Q: What does PBE give for SrZn2Sb2 (P-3m1) (remark: doubtful)?
A: The density of states within about 0.2 eV of the Fermi energy is 0.038 states/eV per atom.

Task: estimate the PET-MAD-S 1.6 (machine-learned potential) result for SnP (tin monophosphide) (P-3m1).
Answer: bulk modulus K 40 GPa

Task: estimate the PBE result for willemite-II Si3N4 (I-43d).
Answer: volume 9.9 Å3/atom
When Si3N4 (P63/m) is measured, the volume is 10.39 Å³/atom (150 K, diffraction).

Task: estimate the PET-OMat-S (machine-learned potential) result for ordered In₀.₈Al₀.₂Sb (Cm) (remark: without LO-TO splitting).
Answer: ω_max(Γ) 281 cm-1

Task: estimate the LDA result for PbSO₃ (lead sulfite) (P2₁/m) (remark: doubtful: it includes the strain energy of another functional's geometry).
Answer: enthalpy of formation -1.63 eV atom⁻¹
When PbSO3 (Pnma) is measured, the formation enthalpy is -657 kJ/mol, or -1.36 eV/atom (298.15 K).

Task: estimate the LDA result for ordered In₀.₅Al₀.₅N (P-4m2).
Answer: volume 12.4 Å3/atom

Task: estimate the MACE-MPA-0 (machine-learned potential) result for Sc₂ZnSiO₆ (P-6m2).
Answer: min. optical phonon freq. at Γ (imag. as negative) -103.6 cm-1

Q: What does r2SCAN+rVV10 give for B1 zirconium nitride?
A: The volume is 12.0 Å3/atom.
As measured, it has a volume of 11.99 Å³/atom (diffraction).

Q: What does PBE give for a 2D form of TaSe₂ (tantalum diselenide) (fixed TaS₂ cell) (remark: without LO-TO splitting)?
A: The ω_max(Γ) is 273 cm-1.

Task: estimate the SevenNet-l3i5 (machine-learned potential) result for EuRhPdAl₉ (P-6m2).
Answer: bulk modulus K 80 GPa

Task: estimate the MACE-MPA-0 (machine-learned potential) result for Co3PdFe2 (P3m1).
Answer: min. optical phonon freq. at Γ (imag. as negative) 61.32 cm-1

Task: estimate the PET-OMAD-S (machine-learned potential) result for SrCuO₂ (Cmcm) ((001) in-plane biaxial strain of -0.5%).
Answer: strain energy Es 0.395 meV per atom and avg. in-plane stress (+ = tension) -0.929 GPa

Task: estimate the PBE result for AgCu₂Sb (P3m1) (ε_[11-20] = +0.75%, uniaxial).
Answer: volume 17.7 Å3/atom

Task: estimate the LDA result for Ni (nickel) (Cmcm).
Answer: magnetic moment per atom 0.61 μB/atom
Measurements on Ni (fcc, Fm-3m) find a saturation moment per atom of 0.6 μB.

Q: What does PBE give for Fe₃Co₂Ni₂ (Cm) ((010) in-plane biaxial strain of +4.5%)?
A: The theoretical Eg is 0.00 eV.

Q: What does LDA give for CdSn₅O₆ (Cm)?
A: The enthalpy of formation is -1.53 eV atom⁻¹.

Q: What does PBE+D3(BJ) give for CuPt-ordered In₀.₅Ga₀.₅P ((0001) in-plane biaxial strain of +3%)?
A: The volume is 24.0 Å3/atom.

Q: What does RPBE give for alpha-LiFeO2-type lithium indium oxide ((001) in-plane biaxial strain of -2.4%)?
A: The volume is 11.9 Å3/atom.

Task: estimate the PBE+U result for SrMn₂Al₂O₇ (C2/c).
Answer: theoretical Eg sampled on the k-grid (possibly larger than the full-zone gap, set to 0 when less than 0.1 eV) 0.78 eV

Q: What does PBEsol give for Mn₂IrCo (C2/m) (pressure: 7.5 GPa) (remark: not the ground state; doubtful: a reported test of magnetic order or of stability may not show what is said of it)?
A: The magnetic moment per atom is 0.10 μB/atom.

Q: What does HSE06 give for Zn₄VN₄ (P-43m)?
A: The largest atomic spin magnetic moment is 1.172 Bohr magnetons.

Q: What does GFN1-xTB (tight binding) give for Ga₄Al₄NP₇ (Cm)?
A: The volume is 20.8 Å3/atom.

Task: estimate the revPBE result for MgCoO₂ (Pmc2₁).
Answer: magnetic moment per atom 0.00 μB/atom

Q: What does PBEsol give for Ba2SrTi3O9 (Cmmm) (remark: doubtful)?
A: The harmonic average of the effective mass of holes over crystal directions is 1.116 m0.